{"compound": "AgIn5Te8", "space_group": "P-42m", "system": "(001) surface", "method": "r²SCAN+rVV10", "ionization potential [eV]": 5.1}
{"compound": "YNiSb", "space_group": "F-43m", "system": "temperature: 300", "method": "HSE06", "lattice thermal conductivity along c at 300 K by the Boltzmann equation in HSE06 [W/(m K)]": 10.01, "observed": "thermal conductivity 2.3 W/(m K) (300 K, lattice part)"}
{"compound": "Tb3Cu3Sb4", "space_group": "I-43d, #220", "method": "HSE06", "remark": "4f levels left out", "computed least direct gap [eV]": 0.65, "computed band gap with spin-orbit coupling [eV]": 0.48}
{"compound": "AlSi4C4N", "space_group": "P3m1, #156", "method": "r2SCAN", "formation energy [eV per atom]": -0.5}
{"compound": "CdZnP4", "space_group": "C2221", "method": "HSEsol", "electronic permittivity": 13.95, "lowest optical vibration at Γ [cm⁻¹]": 48, "highest vibration at Γ, with the longitudinal shift [cm⁻¹]": 492}
{"compound": "ordered Ge0.5Si0.5OsS2", "space_group": "P1, #1", "method": "HSE06", "computed band gap [eV]": 0.3}
{"compound": "MoOS", "space_group": "R3m, #160", "method": "r²SCAN+rVV10", "formation energy [eV per atom]": -1.4}
{"compound": "B3O2F5", "space_group": "P21, #4", "method": "r2SCAN", "formation energy [eV per atom]": -2.9}
{"compound": "HgScTe", "space_group": "P4/nmm, #129", "method": "r2SCAN", "volume [Å³ per atom]": 25}
{"compound": "Hf3Te5S", "space_group": "P3m1", "method": "r2SCAN", "density [g/cm³]": 7.22, "energy above competing phases [meV/atom]": 18, "cohesive energy [eV/atom]": 4.84, "states at Fermi level [per eV per atom]": 0.13}
{"compound": "MgCoIn2", "space_group": "P42/mnm, #136", "method": "PBEsol", "density [g/cm³]": 6.74, "energy above competing phases [meV/atom]": -23, "states at Fermi level [per eV per atom]": 0.58}
{"compound": "spinel MgGa2O4", "space_group": "Fd-3m, #227", "system": "temperature: 300", "method": "r2SCAN", "lattice thermal conductivity in its best direction at 300 K by the Boltzmann equation in r2SCAN [W/(m K)]": 22.45, "mean lattice thermal conductivity with one isotope of each element at 300 K by the Boltzmann equation in r2SCAN [W/(m K)]": 22.70, "share of the heat-carrying phonons' scattering that is by four-phonon collisions at 300 K by the Boltzmann equation in r2SCAN [%]": 3.1, "free path beyond which half of the heat is carried at 300 K by the Boltzmann equation in r2SCAN [nm]": 147.9, "lattice thermal conductivity along a at 300 K by the Boltzmann equation in r2SCAN [W/(m K)]": 22.45, "lattice thermal conductivity along b at 300 K by the Boltzmann equation in r2SCAN [W/(m K)]": 22.45, "observed": "thermal conductivity 16.26 W/(m K) (spinel, single crystal, 298 K)"}
{"compound": "LaAsS", "space_group": "Pnma, #62", "method": "r²SCANh", "density [g/cm³]": 5.67, "energy above competing phases [meV/atom]": 8}
{"compound": "Fe2MnGa(331) surface", "space_group": "Fm-3m, #225", "method": "r2SCAN", "surface energy [J/m²]": 1.4}
{"compound": "MgSi10C10", "space_group": "P3m1, #156", "system": "temperature: 300", "method": "Boltzmann equation in r²SCAN", "mean lattice thermal conductivity at 300 K by the Boltzmann equation in r2SCAN [W/(m K)]": 108.28, "lattice thermal conductivity in r2SCAN at 300 K in the worst direction [W/(m K)]": 48.52, "ratio of the lattice thermal conductivity in r2SCAN at 300 K in the best direction to that in the worst": 2.8, "mean width of the phonons, as a share of their frequency, in r2SCAN at 300 K [%]": 0.2, "share of the lattice thermal conductivity that is tunnelling between modes at 300 K by the Boltzmann equation in r2SCAN [%]": 0.22}
{"compound": "NdDyBiO4Br", "space_group": "P4mm", "method": "HSE06", "remark": "4f moments left out", "net magnetic moment [μB per atom]": 0.0}